First-principles data

Formula	Space group	Case	Functional	Result	experimental value
tetragonal SrCrO2	P4/mmm	-	r²SCAN+U	density 5.22 g/cm³; energy above competing phases 37 meV/atom	-
cubic HfCoPdSn	F-43m	-	r²SCAN+rVV10	volume 16.4 Å³/atom	-
orthorhombic MoN	Pnma	spin-restricted	r²SCAN	shear modulus 223 GPa; Young's modulus 551 GPa	MoN (P63mc): shear modulus 190 GPa (ultrasonic sound velocities)
cubic Al(N3)3	Pm-3m	-	HSE06	calculated least direct gap 5.19 eV	-
trigonal Cu5GaO4	P-3m1	-	HSE06	calculated band gap 1.41 eV	-
orthorhombic Zn2AsN3	Imm2	-	r²SCAN	energy of formation -0.06 eV/atom	-
Cs3KLiInSn3	Cc	-	r²SCAN	net moment 0.00 μB/atom	-
tetragonal IrTaO4	I41md	-	r²SCAN	volume 11.3 Å³/atom	-
FePd2Se2	Ibam	-	PBEsol	net moment 0.00 μB/atom	-
monoclinic Li2RuTaO6	Pc	-	r²SCAN	energy of formation -2.19 eV/atom	-
rhombohedral BaSiF6	R-3m	-	r²SCAN+rVV10	energy of formation -3.89 eV/atom	formation enthalpy -2894 kJ/mol (298 K)
hexagonal Sb4As2Te3	P-6m2	-	r²SCAN+rVV10	net moment 0.00 μB/atom	-